First-principles data

The (100) facet of Bi$_{2}$O$_{3}$ (No. 56) was studied in r²SCAN, where its surface energy equals 0.21 J/m2.
Within r²SCAN, AgPd$_{5}$Se$_{8}$ (No. 216) is found to have a volume of 21.6 Å³/atom.
Within r²SCAN, YbB$_{12}$ (No. 225) is found to have a density of 4.84 g/cm³, an energy above competing phases of 33 meV/atom, a cohesive energy of 6.10 eV/atom and a states at Fermi level of 0.26 per eV per atom. In the lab, YbB12 (Fm-3m) shows a density of 4.825 g/cm³ (X-ray density).
Within r²SCAN, Cl$_\text{i}$ in NaPrSe$_{2}$ (No. 166) (remark: 4f moments left out) is found to have a binding energy of one added Cl atom of -0.79 eV, a volume that one added Cl atom takes up of 42.7 Å³ and a change of the cell's net moment with one Cl atom added of 1 μB.
Within r²SCAN+U, Ba$_{4}$Mn$_{3}$O$_{10}$ (No. 64) is found to have a magnetic moment of 0.00 μB/atom.
Zn$_\text{i}$ in La$_{8}$Ge$_{5}$Bi (No. 82) was studied in r²SCAN, where its binding energy of one added Zn atom equals -1.14 eV, its voltage for one added Zn atom equals -0.57 V, its volume that one added Zn atom takes up equals 9.6 Å³ and its change of the cell's net moment with one Zn atom added equals 1.44 μB.
Sc$_{5}$Te$_{2}$ (No. 12) was studied in r²SCAN+rVV10, where its shear modulus equals 41 GPa and its Young's modulus equals 102 GPa.
NbWSeS$_{3}$ (No. 6) was studied in r²SCAN+D4, where its shear modulus equals 33 GPa and its Young's modulus equals 82 GPa.
Within r²SCAN, Sr$_{2}$FeTaO$_{6}$ (No. 14) is found to have a volume of 12.5 Å³/atom. In experiments on it, the volume is 12.57 Å³/atom (diffraction).
Ti$_\text{Ag}$ in wurtz-stannite Ag$_{2}$CdSiS$_{4}$ was studied in r²SCAN, against HSE06's band edges, where its peak of the defect's emission equals 1.17 eV and its defect's classical barrier to capture equals 1.18 eV.
Within r²SCAN, Ag$_{2}$HgSiO$_{4}$ (No. 19) (non-spin-polarized) is found to have a formation energy of -1.24 eV/atom.
Within r²SCAN, the (011) surface of HfZrO (P21/c) (remark: on (011), next to Hf) is found to have a barrier to splitting adsorbed NH3 in r2SCAN of 0.62 eV and a transition-state energy for splitting NH3 in r2SCAN of -0.511 eV.